First-principles data

PET-OMAD-S (machine-learned potential) run on SrCaAuSb (space group I-4m2) finished: highest Gamma-point phonon wavenumber of the calculated cell = 186.8 cm^-1, energy relative to the composition-weighted average of Sr₂AuSb and Ca₂AuSb in their Fm-3m forms = 11.80 meV/atom
PBEsol run on KCa₂InCl₆ (space group R3) finished: lowest zone-center optical phonon frequency (negative if imaginary) = 51.67 cm^-1, direction-averaged optical dielectric constant = 3.121, n∞ (orientational average) = 1.767, Δn (ne − no) = -0.024
HSE06 run on KBC (space group P6₃/mmc) finished: theoretical energy gap = 1.1 eV
rVV10 run on MoTaSe₄ (space group P-6m2) finished: C33 = 56.31 GPa, C44 = 10.00 GPa, Hill-averaged Poisson ratio = 0.273
PBEsol run on BeZnTe₂ (space group Pmn2₁), -1.2% uniaxial strain parallel to [001] finished: volume = 25 Å^3/atom
r²SCAN run on ZnSe (space group R3m) finished: theoretical energy gap = 1.9 eV [experiment: ZnSe (F-43m): band gap = 2.58 eV (298 K)]
TM run on ferroelectric LiNbO3 (space group R3c) (remark: doubtful: the cell isn't fully relaxed) finished: formation energy per atom = -2.7 eV/atom [experiment: formation enthalpy = -1342 kJ/mol, or -2.782 eV/atom (rhombohedral, powder, 298 K, oxide melt solution calorimetry with thermochemical cycle)]
r²SCAN run on Ca5Mg3Si4 (space group P-43m) finished: electron effective mass m* = 0.45 m0
r²SCAN run on MoNiAl (space group P-6m2) (remark: doubtful) finished: magnetic moment per atom = 0.3 μB per atom
PBEsol run on LaRu₂Si₂B (space group P4/mmm), lattice parameters set to LaRu₂Al₂B values finished: phonon-limited basal-plane resistivity at 300 K = 50.66 uOhm cm, e-ph resistivity at 300 K (I ∥ c) = 23.80 uOhm cm, electron-phonon coupling constant λ = 0.511, electron mean free path at 300 K = 5.265 nm
PET-OMAD-S (machine-learned potential) run on ordered Ba₀.₅Ca₀.₅Se (space group P4/mmm) finished: Voigt–Reuss–Hill shear modulus = 25.32 GPa, E_VRH = 63.95 GPa, highest Gamma-point phonon wavenumber of the calculated cell = 165.6 cm^-1, energy relative to the composition-weighted average of BaSe and CaSe in their Fm-3m forms = 104.9 meV/atom, Hill-averaged Poisson ratio = 0.263, polycrystalline P-wave velocity = 4.187 km s⁻¹
HSE06 run on Heusler MnFe₂Si, -0.8% equibiaxial strain in (110) finished: theoretical energy gap = 0.0 eV
vdW-DF-cx run on TaAl₂ (space group P4/mmm) finished: average DOS within approximately ±0.4 eV of the Fermi level = 0.652 states/eV per atom
PET-MAD-S 1.6 (machine-learned potential) run on chalcopyrite CuAlS₂, at a pressure of 4 GPa finished: isotropic average of the lattice thermal conductivity tensor at 300 K = 5.816 W/mK, κL perpendicular to c at 300 K = 5.883 W/mK, c-axis κ_lat at 300 K = 5.681 W/mK, direction-averaged lattice contribution to the thermal conductivity at 300 K with every element isotopically pure = 5.843 W/mK
PBEsol run on ordered Mg₀.₅Cd₀.₅O (space group R3m), at a pressure of 2 GPa (remark: doubtful) finished: static dielectric constant κ = 9
HSE06 run on MgTiRhTl (space group F-43m) finished: electron effective mass m* = 0.96 m0
HSE06 run on PbMg4SeTe4 (space group I4/mmm), at 6 GPa finished: volume = 24 Å^3/atom
PBEsol run on hcp Pt (remark: doubtful) finished: average DOS within approximately ±0.2 eV of the Fermi level = 1.764 states/eV per atom
HSE06 run on NiAg4Al5 (space group P4/mmm) finished: average DOS within approximately ±0.2 eV of the Fermi level = 0.243 states/eV per atom
HSE06 run on ZnHg₃S₂Te₂ (space group R3m), lattice parameters set to CdHg₃S₂Te₂ values finished: theoretical energy gap = 0.0 eV
r²SCAN run on LiNbSeO₆ (space group R3) (remark: doubtful: two programs disagree under PBEsol) finished: formation energy per atom = -1.7 eV/atom
PET-OMat-S (machine-learned potential) run on CoCuPd₈ (space group Cmmm) finished: bulk elastic modulus = 159 GPa
LDA run on α-WP₂ finished: formation energy per atom = -0.5 eV/atom
PET-MAD-S 1.6 (machine-learned potential) run on RuPb₂ (space group I4/mcm), at a pressure of 6 GPa (remark: without LO-TO splitting) finished: highest-frequency Γ mode without LO–TO splitting = 191 cm^-1
HSE06 run on ordered Mg₀.₂Hg₀.₈Se (space group I-4m2) finished: theoretical energy gap = 0.4 eV
rev-vdW-DF2 run on KTlAgTaSe₄ (space group I222) finished: volume = 27 Å^3/atom
PBEsol run on CsAcS₂ (space group P6₃/mmc) finished: lowest zone-center optical phonon frequency (negative if imaginary) = 29.19 cm^-1, direction-averaged optical dielectric constant = 4.661, n∞ (orientational average) = 2.159, Δn (ne − no) = -0.144
PET-OMat-S (machine-learned potential) run on zincblende BeO finished: isotropic average of the lattice thermal conductivity tensor at 300 K = 358.2 W/mK, direction-averaged lattice contribution to the thermal conductivity at 300 K with every element isotopically pure = 367.5 W/mK [experiment: BeO (P63mc): thermal conductivity = 270 W/(m K) (ceramic, 323 K, 99.5% BeO)]
MACE-MPA-0 (machine-learned potential) run on Ti₂Pb (space group Cmcm) finished: volume = 19 Å^3/atom
PBEsol run on CuMn2InS4 (space group I-42m) finished: lowest zone-center optical phonon frequency (negative if imaginary) = 74.07 cm^-1
HSE06+D3(BJ) run on PoTeCl₂ (space group C2/m) finished: volume = 28 Å^3/atom
PBEsol run on CsNdS₂ (space group P6₃/mmc) finished: volume = 30 Å^3/atom